Calculated properties

hybrid DFT (HSE06) predicts that LaYFe2C4 (space group P1) (m/n superlattice, m = 1, n = 1) (remark: doubtful: it includes the strain energy of another functional's geometry) has a formation energy of -0.09 eV/atom.

hybrid DFT (HSE06) gives MoSi (space group Pnma) a formation energy of -0.25 eV/atom.

vdW-DF-C09 predicts that SrLiCuO2 (space group Imma) (m/n superlattice, m = 1, n = 1) has a mean electron effective mass of 0.84 m_e.

mBEEF predicts that LaPtAuZn2 (space group P4/nmm) has a calculated band gap of 0.00 eV.

DFT-PBEsol predicts that Fe2PtPdGe2 (space group P4mm) has a volume of 13.6 Å³/atom.

DFT-PBEsol gives SrMg2Au (space group Cmcm) a density of states within about 0.4 eV of the Fermi level of 0.539 states/eV per atom.

hybrid DFT (HSE06) predicts that MnFeCo2Si2 (space group Pmc21) (m/n superlattice, m = 1, n = 1) has a net magnetic moment of 1.22 μB/atom.

MACE-MPA-0 (machine-learned potential) gives Y3AsTe2 (space group P-3m1) a formation energy of -1.46 eV/atom.

hybrid DFT (HSE06) gives YPtPdIn (space group P63mc) a density of states within about 0.4 eV of the Fermi level of 0.458 states/eV per atom.

DFT-PBEsol gives CaZnOS (calcium zinc oxysulfide) (space group P63mc) a formation energy of -1.91 eV/atom.

Measurements on CaWO4 (I41/a) find a volume of 13.02 Å³/atom (298 K, diffraction). PET-OMat-S (machine-learned potential) gives CaWO4 (space group I41/a) a volume of 13.6 Å³/atom.

PET-OMat-S (machine-learned potential) predicts that TaIr2 (space group Cmmm) has a volume of 15.5 Å³/atom.

DFT (r2SCAN) predicts that TiMnCoGa (space group F-43m) (remark: doubtful) has a calculated band gap of 0.00 eV.

Experimentally, AuSn2 (Pbca) has a formation enthalpy of -42.61 kJ/mol (solution calorimetry). hybrid DFT (HSE06) gives AuSn2 (space group Fm-3m) (remark: doubtful: it includes the strain energy of another functional's geometry) a formation energy of -0.04 eV/atom.

SevenNet-l3i5 (machine-learned potential) gives Ni8N (space group Fm-3m) a Poisson's ratio (Hill average) of 0.388, a longitudinal speed of sound in a polycrystal of 6.334 km/s, a transverse speed of sound in a polycrystal of 2.708 km/s and an elastic Debye temperature of 416.7 K.

PET-OMat-S (machine-learned potential) predicts that Na2RhSbSe4 (space group P21/m) (m/n superlattice, m = 2, n = 2) has a volume of 24.0 Å³/atom.

hybrid DFT (HSE06) predicts that CsCl-type ruthenium monosilicide (space group Pm-3m) has a volume of 12.2 Å³/atom.

BLYP predicts that LaCuAuGaGe (space group Imm2) (m/n superlattice, m = 1, n = 1) (remark: doubtful: it includes the strain energy of another functional's geometry) has a formation energy of -0.46 eV/atom.

hybrid DFT (HSE06) predicts that Sr2Li2BiSbTe6 (space group Pm) (1 + 1 superlattice) has a calculated band gap of 1.51 eV.

MACE-MPA-0 (machine-learned potential) gives NbCoSi (space group Pnma) a formation energy of -0.74 eV/atom.

DFT (LDA) gives HfNi4Ag (space group F-43m) a density of states within about 0.4 eV of the Fermi level of 0.778 states/eV per atom.

Measurements on SrO (phase not stated) find a Poisson's ratio of 0.208 (80 K, Hill average of single-crystal elastic constants) and a transverse speed of sound of 3.548 km/s (160 K, Hill average of single-crystal elastic constants). Measurements on SrO (rock salt, Fm-3m) find a longitudinal speed of sound of 5.817 km/s (single crystal, 298 K, Hill average from single-crystal constants, ultrasonic pulse) and a Debye temperature of 438.1 K (298 K, from elastic constants, Hill average of single-crystal elastic constants, ultrasonic pulse). rigid-ion Morse (force field) gives SrO (strontium oxide) (space group P63/mmc) an elastic constant C44 of 38.25 GPa, a Poisson's ratio (Hill average) of 0.279, a longitudinal speed of sound in a polycrystal of 4.976 km/s, a transverse speed of sound in a polycrystal of 2.756 km/s and an elastic Debye temperature of 354.4 K.

PET-MAD-S 1.6+D3(BJ) (machine-learned potential) gives a two-dimensional (2D) nanosheet of Sc2Se3 (scandium(III) selenide) (parallel bilayer, Se-on-Sc stacking) a binding energy of the two layers of 0.338 J/m².

hybrid DFT (HSE06) gives ordered In2Te0.5S0.5 (space group Amm2) a calculated band gap of 0.00 eV.